Simulation summary

- ordered Mg0.25Zn0.75O (I4/mmm, No. 139), (1 0 0) slab, d_slab = 4.3 Å: r²SCAN calculated smallest direct gap 2.375 eV [experiment: Mg0.25Zn0.75O (alloy, wurtzite, P63mc): band gap 3.8 eV (film, 300 K, optical absorption)]
- Ge1 In2 S1 Te2 (I4mm, No. 107), oxygen substitutional on sulfur, 1 in every 5 substituted: rMS-RPBEl (remark: doubtful: it includes the strain energy of another functional's geometry) substitution energy -1.08 eV
- Al3 P2 Sb1 (Imm2, No. 44), neutral missing phosphorus atom, 54-atom supercell, referenced to the pure elements: PBEsol (remark: doubtful) formation energy 3.68 eV
- stishovite (silica) (P42/mnm, No. 136): PBEsol electron effective mass 0.43 m_e [experiment: SiO2 (amorphous): electron mass 0.5 m_e (film, tunnelling effective mass, thermally grown thin oxide, Fowler-Nordheim tunnelling)]
- Al1 Cu1 La2 Pd5 (Cm, No. 8): r²SCAN formation energy -0.77 eV/atom
- Mg3RhPt2 (P-3m1): SevenNet-0 (machine-learned potential) elastic constant C44 20.46 GPa, Poisson's ratio (Hill average) 0.420, longitudinal speed of sound in a polycrystal 3.835 km/s, transverse speed of sound in a polycrystal 1.427 km/s, elastic Debye temperature 193.0 K
- SrZnIn2Sn (I4mm), (100) surface, 9.5 Å film: HSE06 (remark: doubtful: it includes the strain energy of another functional's geometry) surface energy 0.53 J/m2
- Ga2 In4 Se3 Te3 (Cm, No. 8), arsenic substitutional on tellurium (next to 2 Ga and 1 In), 1 in every 9 substituted: HSE06+D3(BJ) (remark: doubtful: it includes the strain energy of another functional's geometry) substitution energy 1.19 eV